First-principles data

PET-MAD-S 1.6 (machine-learned potential) predicts that InAlS3 (Cc, #9) has an atomic volume of 24 Å³/atom.
PBEsol predicts that Cs2AlH5 (P4/mmm, #123) has an atomic volume of 19 Å³/atom.
HSE06 gives CsMgZn3Sb3 (Pmm2, #25) an atomic volume of 29 Å³/atom.
rVV10 gives HfZr2S2Se2Te2 (Cm, #8) (+2.4% biaxial strain in the (001) plane) an atomic volume of 28 Å³/atom.
PBEsol predicts that InB3P3As (P3m1, #156) has an atomic volume of 15 Å³/atom.
r²SCAN gives Sr2ZnCd3Ga2Si2 (C2, #5) an atomic volume of 22 Å³/atom.
PET-OMat-S (machine-learned potential) predicts that Ti2Nb2Ru (I4/mmm, #139) has an atomic volume of 16 Å³/atom.
PET-OMat-S (machine-learned potential) predicts that Ti2Pd2GeSi (R3m, #160) (+2.4% biaxial strain in the (0001) plane) has an atomic volume of 18 Å³/atom.
PBEsol gives Ti2MoAu (Fm-3m, #225) an atomic volume of 16 Å³/atom.
PBEsol predicts that PdTe2 (P-3m1) (+2% uniaxial strain along [11-20]) has an atomic volume of 24 Å³/atom. In experiments on unstrained PdTe2 (P-3m1), the volume is 23.90 Å³/atom (113 K, diffraction).
PET-OMat-S (machine-learned potential) gives AgIn2PSe2 (I-4m2, #119) an atomic volume of 28 Å³/atom.
HSE06 predicts that ZnSnSb2 (I-42d) has an atomic volume of 32 Å³/atom.